trigonal Cd2AsBr (space group #156)
functional: PBE
volume per atom: 33.4 Å³ per atom

orthorhombic Cd4HgSe2Te3 (space group #44), (100) biaxial strain, ε = +1%
functional: Stillinger-Weber (force field)
volume per atom: 31.7 Å³ per atom

Fe6AlSbN2 (space group Fm-3m)
functional: PBE
volume per atom: 11.5 Å³ per atom

trigonal IrCo2Ag (space group #156)
functional: PBE
volume per atom: 13.7 Å³ per atom

tetragonal SnWO5 (space group #107)
functional: PBE
volume per atom: 19.4 Å³ per atom

trigonal CdZnSSe (space group #156), (0001) biaxial strain, ε = +1.2%
functional: PBE+D3(BJ)
volume per atom: 24.1 Å³ per atom

trigonal In3GaTe2Se2 (space group #156), (0001) biaxial strain, ε = +3%
functional: PET-OMAD-S+D3(BJ) (machine-learned potential)
volume per atom: 29.9 Å³ per atom

FeB-type titanium monosilicide, +1.6% strain applied along the [010] axis
functional: r2SCAN
volume per atom: 14.9 Å³ per atom

tetragonal iron (space group #139)
functional: r2SCAN+rVV10
volume per atom: 11.2 Å³ per atom
expt.: Fe (Im-3m): volume 11.64 Å³/atom (10 K, diffraction)

ZnO (space group F-43m), +1.5% uniaxial strain along [111]
functional: PET-OMat-S (machine-learned potential)
volume per atom: 12.5 Å³ per atom
expt.: unstrained ZnO (P63mc): volume 11.80 Å³/atom (diffraction)

AlH3 (space group R-3c), -1.5% biaxial strain in the (10-10) plane
functional: PBEsol
volume per atom: 7.8 Å³ per atom
expt.: unstrained AlH3 (Pnnm): volume 9.52 Å³/atom (293 K, diffraction)

hexagonal NaAuTe (space group #194)
functional: PBEsol
volume per atom: 26.1 Å³ per atom
expt.: volume 25.54 Å³/atom (diffraction)

Hf2Zr3Ti3Si8 (space group Pmm2), at 6 GPa
functional: PET-MAD-S 1.6 (machine-learned potential)
volume per atom: 16.1 Å³ per atom

Zr2GeSiS2 (space group P-4m2), +0.8% biaxial strain in the (001) plane
functional: PBEsol
volume per atom: 17.1 Å³ per atom

orthorhombic PtAl4 (space group #68)
functional: LDA
volume per atom: 17.0 Å³ per atom

hexagonal TaPbS2 (space group #194)
functional: LDA
volume per atom: 20.8 Å³ per atom

Mg2SeTe (space group R3m)
functional: LDA
volume per atom: 29.3 Å³ per atom

orthorhombic SrBiO2I (space group #63), (010) biaxial strain, ε = -1%
functional: SevenNet-0 (machine-learned potential)
volume per atom: 23.8 Å³ per atom
expt.: unstrained SrBiO2I (Cmcm): volume 22.80 Å³/atom (diffraction)

orthorhombic indium(II) chloride (space group #52)
functional: PBEsol
volume per atom: 30.6 Å³ per atom

Mg3Sb2 (space group P-3m1)
functional: PBEsol
volume per atom: 25.6 Å³ per atom
expt.: volume 26.18 Å³/atom (diffraction)

cubic perovskite barium titanate, (110) biaxial strain, ε = -1.5%
functional: CHGNet 0.3.0 (machine-learned potential)
volume per atom: 12.9 Å³ per atom
expt.: unstrained BaTiO3 (Pm-3m): volume 12.86 Å³/atom (diffraction)

rhombohedral TiVC2 (space group #166), (11-20) biaxial strain, ε = -3%
functional: PET-OMAD-S (machine-learned potential)
volume per atom: 8.9 Å³ per atom

orthorhombic TaW2MoS8 (space group #25)
functional: PBE+D3(BJ)
volume per atom: 17.7 Å³ per atom

TiO2-II (space group Pbcn), -0.5% uniaxial strain along [001]
functional: GFN1-xTB (tight binding)
volume per atom: 9.1 Å³ per atom
expt.: unstrained TiO2 (P42/mnm): volume 10.41 Å³/atom (diffraction)

Ba2TiVO6 (space group P4/mmm), +1% uniaxial strain along [001]
functional: r2SCAN
volume per atom: 12.5 Å³ per atom

trigonal zirconium silicate (space group #150)
functional: r2SCAN
volume per atom: 20.3 Å³ per atom
expt.: ZrSiO4 (I41/amd): volume 10.93 Å³/atom (diffraction)

wurtzite zinc sulfide (space group #186)
functional: CHGNet 0.3.0 (machine-learned potential)
volume per atom: 20.3 Å³ per atom
expt.: volume 19.81 Å³/atom (diffraction)

Pr3GaC (space group Pm-3m)
functional: PBE
volume per atom: 24.4 Å³ per atom

TiVMnFe (space group P4mm), at 5 GPa
functional: PBEsol
volume per atom: 11.8 Å³ per atom

trigonal RhCo (space group #164), -0.5% strain applied along the [11-20] axis
functional: PBE
volume per atom: 12.8 Å³ per atom

monoclinic Bi4S3Te3 (space group #8), (100) biaxial strain, ε = +0.8%
functional: PBE+D3(BJ)
volume per atom: 29.5 Å³ per atom

monoclinic Mg4SSeTe2 (space group #6), at 1.5 GPa
functional: PBE
volume per atom: 28.3 Å³ per atom